DFT results

Q: What does r²SCAN+U give for Ba8PrCr7F40 [P1] (remark: 4f moments left out; the magnetic order is undecided)?
A: The net spin moment is 0.05 Bohr magnetons per atom.

Q: What does DFT-r2SCAN give for Y2Zn7Al [P-4m2]?
A: The ΔHf is -0.39 eV/atom.

Q: What does DFT-r2SCAN give for LaGaAl [I4_1md]?
A: The mean atomic volume is 24.6 Å^3/atom.

Q: What does r²SCAN+rVV10 give for the (22-1) surface of AgSn2Se3 [C2/m]?
A: The vacuum work function is 4.62 eV.

Task: estimate the revTPSS result for cubic Laves phase YIr2.
Answer: mass density 14.90 g/cm^3 and Fermi-level density of states 0.54 per eV per atom

Q: What does DFT-r2SCAN give for the (112) face of CaPtIn2 [Cmcm]?
A: The vacuum work function is 3.87 eV.

Q: What does DFT-r2SCAN give for the (10-1) face of edgarbaileyite (Hg6Si2O7)?
A: The E_surf is 0.43 J/m^2.

Q: What does DFT-r2SCAN give for Bi15Sc16MoS48 [R3]?
A: The mass density is 4.80 g/cm^3, the decomposition energy (negative if stable) is 58 meV per atom and the cohesion energy is 4.35 eV/atom.

Task: estimate the DFT-r2SCAN result for aluminium sulphide (Al2S3) [Cc].
Answer: electronic dielectric permittivity εel (r2SCAN meta-GGA) 4.51

Task: estimate the DFT-HSE06 result for Tl2SnO3 [Pnma].
Answer: ΔHf -1.11 eV/atom

Q: What does DFT-PBEsol give for ThAu2In [Fm-3m]?
A: The mass density is 13.91 g/cm^3, the decomposition energy (negative if stable) is -64 meV per atom and the Fermi-level density of states is 0.51 per eV per atom.

Q: What does r²SCAN+rVV10 give for ScTiNi2Sn2 [R3m]?
A: The modulus of rigidity (G) is 58 GPa and the Young's modulus of elasticity is 151 GPa.

Task: estimate the DFT-r2SCAN result for MnFe4Ga [P3m1].
Answer: mean energy for a set of vacant lattice sites 1.32 eV

Q: What does r²SCAN+rVV10 give for Y10Ga3Si3 [P-62m]?
A: The mean atomic volume is 25.4 Å^3/atom.

Q: What does DFT-r2SCAN give for the (010) face of NiFeS4 [P2_1/c]?
A: The CH4 adsorption energy ΔE_ads in the molecular state from r2SCAN is -0.09 eV.

Q: What does DFT (r²SCAN) give for Na3Fe3TiO8 [P2/m] (start: r²SCAN)?
A: The energy gap Eg of the r²SCAN calculation used as input to G₀W₀ is 1.24 eV.

Q: What does r²SCAN+rVV10 give for Tl2AgNbS4 [Fddd]?
A: The ΔHf is -0.69 eV/atom.

Task: estimate the DFT-r2SCAN result for D022 tantalum trialuminide.
Answer: mean atomic volume 15.6 Å^3/atom
Measurements on it find a volume of 15.75 Å³/atom (293 K, diffraction).

Q: What does r²SCAN0 give for Ca8Pt7SiF48 [R-3]?
A: The mass density is 4.65 g/cm^3 and the decomposition energy (negative if stable) is 1 meV per atom.

Task: estimate the r²SCAN+rVV10 result for NaMnVO4 [Pnma].
Answer: modulus of rigidity (G) 37 GPa and Young's modulus of elasticity 98 GPa

Task: estimate the r²SCAN+U result for the (10-11) face of Mg2MnF6 [P-31m].
Answer: ionization energy 7.03 eV

Task: estimate the r²SCAN+U result for NiMnP2O7 [C2].
Answer: modulus of rigidity (G) 58 GPa and Young's modulus of elasticity 152 GPa

Q: What does revTPSS give for HfAl4C4 [P-3m1]?
A: The mass density is 5.29 g/cm^3 and the Fermi-level density of states is 0.14 per eV per atom.

Q: What does QSGW with the vertex give for weberite Naples yellow [Ima2]?
A: The Eg (QSGW with vertex corrections) is 4.22 eV and the minimum vertical gap Eg,dir at the vertex-corrected QSGW level is 4.55 eV.